Simulation summary

cubic NiSi2 (Fm-3m), (331) facet, outer planes as cut: Si/Ni/Si/Si at depths of 0.0/0.3/0.6/1.2 Å / optB88-vdW//rev-vdW-DF2 (remark: not checked against measurements) / WF: 4.91 eV [observed: NiSi2 (Fm-3m): work function 5.03 eV]
Rh(111) covered by one pseudomorphic Co monolayer / DFT-PBEsol (remark: the added element's arrangement is assumed) / WF: 4.93 eV
copper (111) surface with a quarter of its top-layer atoms replaced by magnesium / DFT-PBEsol (remark: the added element's arrangement is assumed) / WF: 3.96 eV
Ir (Fm-3m), (775) surface, unreconstructed, vicinal to (111) / RPBE on rescaled PBEsol geometries (remark: not checked against measurements) / WF: 5.26 eV [observed: Ir (phase not stated): work function 5.4 eV (zero-temperature intercept of linear fit in T)]
cubic Al2Pt (Fm-3m), (310) facet / rev-vdW-DF2 (remark: not checked against measurements) / WF: 4.44 eV
Ni(111) under 1.5% of biaxial tension / RPBE / WF: 4.81 eV
Rh2Si (Pnma), (100) surface, outer planes as cut: Rh/Rh/Rh/Si at depths of 0.0/0.3/1.0/1.3 Å, axes: 5.5 × 3.9 × 7.4 Å / RPBE//rev-vdW-DF2 (remark: not checked against measurements) / WF: 4.13 eV
Co(0001) under 1.5% of biaxial compression / r²SCAN+rVV10 / WF: 5.18 eV
W(110) with Ga in a quarter of its top layer / DFT-PBEsol (remark: the added element's arrangement is assumed) / WF: 4.77 eV
cubic Al (Fm-3m), (243) facet, miscut from (111), without reconstruction / r²SCAN+rVV10 on rescaled PBEsol geometries (remark: not checked against measurements) / WF: 4.24 eV [observed: Al (α-Al, fcc, Fm-3m): work function 4.28 eV]
ZrSi2 (Cmcm), (111) surface, outer planes as cut: Zr/Si/Si2/Si at depths of 0.0/0.1/0.9/1.7 Å, axes: 3.7 × 14.8 × 3.7 Å / r²SCAN+rVV10//rev-vdW-DF2 (remark: not checked against measurements) / WF: 4.03 eV [observed: ZrSi2 (Cmcm): work function 3.95 eV]
MoSi2, (4 3 -3) face, C11b structure, unreconstructed, vicinal to (110) / LDA on rescaled PBEsol geometries (remark: not checked against measurements) / WF: 4.39 eV
orthorhombic PtSi (Pnma), (111) facet, outer planes as cut: Pt/Si/Si/Pt at depths of 0.0/0.1/0.2/0.3 Å, axes: 5.7 × 3.6 × 6.0 Å / r²SCAN+rVV10//rev-vdW-DF2 (remark: not checked against measurements) / WF: 4.88 eV [observed: PtSi (Pnma): work function 5.4 eV (approximate mid-value of reported values)]
ruthenium (0001) surface with a quarter of its top-layer atoms replaced by silicon / DFT-PBEsol (remark: the added element's arrangement is assumed) / WF: 4.90 eV
cubic Mo (Im-3m), (501) facet, miscut from (100), without reconstruction / RPBE on rescaled PBEsol geometries (remark: not checked against measurements) / WF: 3.65 eV [observed: Mo (Im-3m): work function 4.6 eV (approximate value)]
cubic AlPd (P2_13), (110) facet, outer planes as cut: Al/AlPd/Pd/Pd at depths of 0.0/0.7/1.4/1.7 Å / rev-vdW-DF2 (remark: not checked against measurements) / WF: 4.70 eV
one layer of pseudomorphic Nb on Ta(110) / DFT-PBEsol (remark: the added element's arrangement is assumed) / WF: 4.63 eV
ZrAl3 (I4/mmm), (103) surface, outer planes as cut: Zr/Al/Al/Al at depths of 0.0/0.4/0.8/1.2 Å, axes: 4.0 × 4.0 × 17.3 Å / r²SCAN+rVV10//rev-vdW-DF2 (remark: not checked against measurements) / WF: 3.62 eV [observed: ZrAl3 (phase not stated): work function 3.31 eV (1400 K, approximate)]
bare Pt(111) / PBEsol on r²SCAN+rVV10 geometries / WF: 5.84 eV
hexagonal VSi2 (P6_222), (10-11) facet, outer planes as cut: VSi/Si/Si2/Si at depths of 0.0/0.5/1.1/1.7 Å / r²SCAN+rVV10//rev-vdW-DF2 (remark: not checked against measurements) / WF: 4.36 eV [observed: VSi2 (P6222): work function 3.2 eV (298 K)]
cubic AlNi (Pm-3m), (3 -1 1) face, unreconstructed, vicinal to Al-ended (100), second lowest-energy edge termination in PBEsol at midway chemical potentials, whose least coordinated atom is Al with 6 neighbours, stoichiometric / LDA on rescaled PBEsol geometries (remark: not checked against measurements) / WF: 4.07 eV
bare NiSi(010), in the setting Pnma, whose b is the shortest axis / rev-vdW-DF2 (remark: the thin slab distorts; the surface is metastable, as it has a lower form) / WF: 4.97 eV
monoclinic AlCu (C2/m), (110) facet, outer planes as cut: Al/Cu/Al/Al at depths of 0.0/0.4/0.8/1.3 Å, axes: 12.1 × 4.1 × 6.9 Å / r²SCAN+rVV10//rev-vdW-DF2 (remark: not checked against measurements; the surface reconstructs far from this termination) / WF: 4.52 eV
orthorhombic IrSi (Pnma), (001) facet, outer planes as cut: Ir/Si/Si/Ir at depths of 0.0/0.9/1.7/2.6 Å, axes: 5.6 × 3.3 × 6.3 Å / r²SCAN+rVV10//rev-vdW-DF2 (remark: not checked against measurements) / WF: 4.97 eV [observed: IrSi (Pnma): work function 5.08 eV (photoemission in UHV)]